Rh3SnB (P4/mbm) | r2SCAN, at 300 K with vibrations | mean atomic volume at room temperature (r²SCAN, lattice vibrations included) 14.06 Å^3/atom
SrPtSi3 (I4mm) | r2SCAN, at 300 K with vibrations | mean atomic volume at room temperature (r²SCAN, lattice vibrations included) 18.72 Å^3/atom
ScGe3 (Cmcm) | r2SCAN, at 300 K with vibrations | mean atomic volume at room temperature (r²SCAN, lattice vibrations included) 18.74 Å^3/atom
CdBeSe2 (Pna21) | r2SCAN+rVV10, at 300 K with vibrations | mean atomic volume at room temperature (r²SCAN, lattice vibrations included) 22.16 Å^3/atom
LiZr4N5 (I4/m) | r2SCAN, at 300 K with vibrations | mean atomic volume at room temperature (r²SCAN, lattice vibrations included) 11.80 Å^3/atom
Ti2VC3 (P-3m1) | r2SCAN, at 300 K with vibrations | mean atomic volume at room temperature (r²SCAN, lattice vibrations included) 9.79 Å^3/atom
Sr5La5CuNi4O20 (P1) | r2SCAN, at 300 K with vibrations | mean atomic volume at room temperature (r²SCAN, lattice vibrations included) 13.14 Å^3/atom
V4SiC2 (Cmcm) | r2SCAN, at 300 K with vibrations | mean atomic volume at room temperature (r²SCAN, lattice vibrations included) 10.96 Å^3/atom
alpha-PbO2-type stannic oxide | r2SCAN, at 300 K with vibrations | mean atomic volume at room temperature (r²SCAN, lattice vibrations included) 11.96 Å^3/atom [measured: SnO2 (P42/mnm): volume = 11.92 Å³/atom (diffraction)]
rocksalt niobium(IV) carbide | r2SCAN, at 300 K with vibrations | mean atomic volume at room temperature (r²SCAN, lattice vibrations included) 11.36 Å^3/atom [measured: volume = 11.16 Å³/atom (diffraction)]
Ag2CdGeTe4 (I-4) | r2SCAN+rVV10, at 300 K with vibrations | mean atomic volume at room temperature (r²SCAN, lattice vibrations included) 31.85 Å^3/atom
α-zinc orthovanadate | r2SCAN, at 300 K with vibrations | mean atomic volume at room temperature (r²SCAN, lattice vibrations included) 11.22 Å^3/atom
La3Ni2B2N3 (I4/mmm) | r2SCAN, at 300 K with vibrations | mean atomic volume at room temperature (r²SCAN, lattice vibrations included) 14.23 Å^3/atom [measured: volume = 14.30 Å³/atom (diffraction)]
Zr2TiO6 (Pbcn) | r2SCAN, at 300 K with vibrations | mean atomic volume at room temperature (r²SCAN, lattice vibrations included) 11.09 Å^3/atom